With PET-OMat-S+D3(BJ) (machine-learned potential), we obtain for RuAsP [Pmn21] a mean atomic volume of 15.4 Å3/atom.
With DFT (PBEsol), we obtain for K2AgIrCl6 [P-3m1] a mean atomic volume of 27.0 Å3/atom.
Calculations on Sn2PtS4Se2 [P3m1, trigonal] with DFT-LDA yield a mean atomic volume of 21.0 Å3/atom.
With HSE06 hybrid DFT, we obtain for Ga4BAs5 [I-4m2] (+2% uniaxial strain along [100]) a mean atomic volume of 21.1 Å3/atom.
Calculations on HfPd2 [I4/mmm, tetragonal] with r2SCAN meta-GGA yield a mean atomic volume of 16.8 Å3/atom.
Calculations on Co2Ni2GePb [P4mm] with r2SCAN meta-GGA yield a mean atomic volume of 13.9 Å3/atom.
Calculations on HgMg3STe3 [Amm2] with MACE-MPA-0 (machine-learned potential) yield a mean atomic volume of 32.6 Å3/atom.
Calculations on BeZnGe2Sb3P [P1, triclinic] with PET-OMat-S (machine-learned potential) yield a mean atomic volume of 25.3 Å3/atom.
With r2SCAN meta-GGA, we obtain for MoCo4Rh2Ga [P4/mmm, tetragonal] a mean atomic volume of 12.1 Å3/atom.
With EAM (force field), we obtain for TiAgAl5 [P4/mmm, tetragonal] a mean atomic volume of 18.5 Å3/atom.
With MS1, we obtain for CdHg4Te5 [R3m, rhombohedral] a mean atomic volume of 34.7 Å3/atom.
With r2SCAN meta-GGA, we obtain for cotunnite-type ZrO2 [Pnma, orthorhombic] a mean atomic volume of 10.1 Å3/atom. In experiments on ZrO2 (P21/c), the volume is 11.70 Å³/atom (diffraction).